First-principles data

| Crystal | Symmetry | System | Method | Remark | Result | lab value |
|---|---|---|---|---|---|---|
| sinoite (disilicon dinitride oxide) | - | -0.5% biaxial strain in the (001) plane | DFT (PBE) | - | hole effective mass (harmonic mean over directions) 2.552 m_e; E$_{strained}$ − E$_{unstrained}$ 0.682 meV atom⁻¹; direction-averaged in-plane stress σ$_{ip}$ (positive for tension) -1.667 GPa | - |
| Sn5MgO6 | P4mm | +1.5% biaxial strain in the (001) plane | DFT-LDA | - | m$_e$* 0.31 m_e | - |
| rhombohedral CdTi$_2$SnO$_6$ | R3 | - | DFT (PBEsol) | - | computed E$_g$^dir 1.836 eV | - |
| wurtzite InP | P63mc | - | GW (G0W0 from PBE) | - | computed E$_g$^dir 1.057 eV | InP (P63mc): band gap 1.42 eV (nanostructure, 300 K, photoluminescence) |
| CrMnO4 | Cmmm | - | r2SCAN meta-GGA | - | N(E) within ~0.2 eV of E$_F$ 0.203 states/eV per atom; spin polarization P close to the Fermi level -99.01 %; highest spin magnetic moment among all atomic sites 2.616 μ_B | - |
| hexagonal boron arsenide | P6$_3$/mmc | +1.5% biaxial strain in the (0001) plane | rev-vdW-DF2 | - | E$_{strained}$ − E$_{unstrained}$ 10.60 meV atom⁻¹; direction-averaged in-plane stress σ$_{ip}$ (positive for tension) 6.026 GPa | - |
| ZrTiSi2 | Pmmm | at 8 GPa | DFT (PBEsol) | doubtful: the k-mesh, or the interpolation on it, may be too coarse | N(E) within ~0.2 eV of E$_F$ 0.491 states/eV per atom; average v$_F$ 5.094 10⁵ m/s | - |
| HfZrSn$_2$S$_8$ | - | sheet | r2SCAN meta-GGA | - | computed band-gap energy 1.7 eV | - |
| zinc-blende cadmium telluride | F$\bar{4}$3m | -0.5% uniaxial strain along [111] | DFT (PBEsol) | - | E$_{strained}$ − E$_{unstrained}$ 0.161 meV atom⁻¹; uniaxial tensile stress (negative in compression) -0.251 GPa | - |
| orthorhombic Mn$_3$PdNi$_4$ | Cmmm | - | DFT (PBE) | doubtful | N(E) within ~0.2 eV of E$_F$ 0.762 states/eV per atom; spin polarization P close to the Fermi level 13.03 % | - |
| cubic perovskite SrCoO3 | Pm-3m | spins alternating (110) planes | DFT (PBE) | - | V/N 11 Å³ per atom | SrCoO3 (Pm-3m): volume 11.23 Å³/atom (diffraction) |
| trigonal In$_3$GaS$_4$ | P3m1 | on the lattice of In3GaSe4 | PBE+D3(BJ) | - | average nearest-neighbor distance 2.534 Å; mean distance d$_{avg}$ of the 3 nearest atoms from the S site 2.534 Å | - |
| monoclinic InGa$_3$O$_6$ | Cm | - | DFT (PBE) | - | V/N 12 Å³ per atom | - |
| Co7ZnO8 | Cm | - | PBE+U | - | highest spin magnetic moment among all atomic sites 2.650 μ_B | - |
| rhombohedral GST124 | R3m | +3.6% shear strain between [1-100] and [11-20] | rev-vdW-DF2 | - | E$_{strained}$ − E$_{unstrained}$ 3.607 meV atom⁻¹; shear stress 1.029 GPa | - |
| orthorhombic InAuO | Cmme | - | AM05 | doubtful: it relaxed to a cell whose proportions differ from the given one's by over 8% | heat of formation -0.2 eV atom⁻¹ | - |